Benchmark for C6H4O2NI (P21)

Volume: expt.: 12.93 Å³/atom (213 K, diffraction) | calculated: r2SCAN+rVV10 12.32 Å³/atom